| Crystal | Space group | Theory | Volume per atom [Å3/atom] | experimental value |
|---|---|---|---|---|
| rock-salt HfN | Fm-3m | vdW-DF2 | 12 | volume 11.53 Å³/atom (diffraction) |